How well do first-principles methods describe Na3Sc2(BO3)3 (R-3c)?

Volume. Calculations give 12.51 Å³/atom with DFT (r2SCAN). In the lab it is 12.53 Å³/atom (293 K, diffraction).